Computed values

TiSTe (R3m), under an applied pressure of 2 GPa; PBE+D3(BJ); density of states N(E) averaged over approximately EF ± 0.2 eV 0.580 states/eV per atom; ⟨vF⟩ 1.704 10⁵ m/s
ordered MoS0.25Se0.25Te1.5 (P3m1), ε_biax = +3% in the (10-10) plane; rev-vdW-DF2; c lattice constant 28.27 Å; ρ_calc 7.010 g/cm^3; ⟨dNN⟩ 2.646 Å; shortest bond length from Mo to its first coordination sphere 2.457 Å; maximum distance from Mo to its first-shell neighbors 2.752 Å; out-of-plane strain ε⊥ for the (10-10) orientation -0.933 %
intermetallic Pt2LaZn (P4/mmm); LDA; density of states N(E) averaged over approximately EF ± 0.2 eV 0.419 states/eV per atom; ⟨vF⟩ 6.172 10⁵ m/s
ordered Ga0.5Al0.5As0.5Sb0.5 (R3m), ε_biax = +0.8% in the (0001) plane; LDA; E_strain 1.209 meV per atom; direction-averaged in-plane stress σip (positive for tension) 1.029 GPa
Sn3S2Se (C2/c); PBE; formation energy per atom -0.42 eV atom⁻¹
zinc-blende aluminum phosphide, ε_biax = -0.8% in the (110) plane; MACE-MPA-0 (machine-learned potential); E_strain 1.519 meV per atom; direction-averaged in-plane stress σip (positive for tension) -1.478 GPa
ordered BaZr0.5Ti0.5O3 (P4/mmm), uniaxial strain ε = -1.5% along [110]; PBEsol; E_strain 2.642 meV per atom; tension-positive uniaxial stress -3.946 GPa
CoRuAl (F-43m); SevenNet-0 (machine-learned potential); min. optical phonon freq. at Γ (imag. as negative) 65.57 1/cm
InBSb2 (P-4m2); PBE; min. optical phonon freq. at Γ (imag. as negative) 41.99 1/cm
zinc indium sulfide (Zn3In2S6) (P3m1); LDA; V/N 20.3 Å^3/atom [measured: volume 22.29 Å³/atom (diffraction)]
zirconium vanadium oxide (Zr11VO24) (Pmm2), +3% (001) biaxial strain, out-of-plane dimension fixed; PBE; magnetization M 0.03 μB per atom
CuAu-ordered Ga0.5Al0.5As; PET-OMAD-S (machine-learned potential); V/N 22.8 Å^3/atom
indium gallium phosphide (In2GaP3) (Imm2); PBE; V/N 24.5 Å^3/atom
ordered Sn0.2Si0.8 (Cm), ε_biax = -1.2% in the (001) plane; PBEsol; unit cell dimension a 6.827 Å; unit cell dimension b 3.951 Å; c lattice constant 16.63 Å; ρ_calc 3.453 g/cm^3; ⟨dNN⟩ 2.385 Å; shortest bond length from Sn to its first coordination sphere 2.502 Å
ordered Sn0.5Ge0.5 (F-43m), under an applied pressure of 1.5 GPa; GFN1-xTB (tight binding) (remark: without LO-TO splitting); highest optical phonon frequency at Γ 237 1/cm
AlB4P5 (R3m); PBEsol; formation energy per atom -0.29 eV atom⁻¹
intermetallic Ir2CoSn7 (I4/mmm); PBE; unit cell dimension a 9.478 Å; c lattice constant 9.375 Å
zirconium tantalum tungsten nitride (ZrTaWN3) (P3m1); r²SCAN; V/N 10.9 Å^3/atom
MgCuPBr (Pmm2); PBE; ρ_calc 3.410 g/cm^3; ⟨dNN⟩ 2.392 Å; unit cell dimension a 3.569 Å; unit cell dimension b 4.306 Å; c lattice constant 6.296 Å; mean bond length between the Br site and its 4 nearest neighbours 2.706 Å
gallium phosphate (I-4); r²SCAN; V/N 15.0 Å^3/atom [measured: GaPO4 (P3121): volume 12.60 Å³/atom (173 K, diffraction)]
Al3SbAs2 (I-4m2); PBE+D3(BJ) (remark: without LO-TO splitting); highest optical phonon frequency at Γ 370 1/cm
ordered Hf0.5Ti0.5B (P21/m); LDA; formation energy per atom -0.85 eV atom⁻¹
magnesium zinc oxide (Mg5ZnO6) (P31m), [11-20]–[0001] shear strain: +1.5%; PBE; harmonic mean of the directional hole effective masses 1.142 m0; E_strain 0.449 meV per atom; shearing stress (τ) 0.781 GPa
ordered ZnS0.75Se0.25 (P3m1); PBE; V/N 21.0 Å^3/atom
wurtzite cadmium sulfide (P63mc); PBE+D3(BJ); V/N 25.2 Å^3/atom [measured: volume 25.12 Å³/atom (diffraction)]
LaBiAl2O6 (I-42m), +0.75% biaxial strain in the (001) plane; PBE; E_strain 0.973 meV per atom; direction-averaged in-plane stress σip (positive for tension) 2.113 GPa
ordered HgSe0.25Te0.75 (P3m1); RPBE; min. optical phonon freq. at Γ (imag. as negative) 17.02 1/cm
HfGe2SiO8 (P3), ε_biax = +2.4% in the (0001) plane; CHGNet 0.3.0 (machine-learned potential); V/N 20.1 Å^3/atom
ordered BiSbSe1.5Te1.5 (Pm); PBE0@PBE; computed minimum direct energy gap 0.739 eV
zirconium diselenide, 2D form; GFN1-xTB (tight binding) (remark: without LO-TO splitting); highest optical phonon frequency at Γ 208 1/cm
BiSbSe2Te (R3m); HSEsol; computed E_gap 0.64 eV [measured: BiSbSe2Te (tetradymite solid solution, R-3m): band gap 0.3 eV (77 K, scanning tunneling spectroscopy)]
zirconia (P42/nmc), uniaxial strain ε = +1% along [110]; PET-OMat-S (machine-learned potential) (remark: without LO-TO splitting); highest optical phonon frequency at Γ 613 1/cm [measured: unstrained ZrO2 (tetragonal, P42/nmc): highest zone-centre phonon 648 cm⁻¹ (powder, Raman spectroscopy)]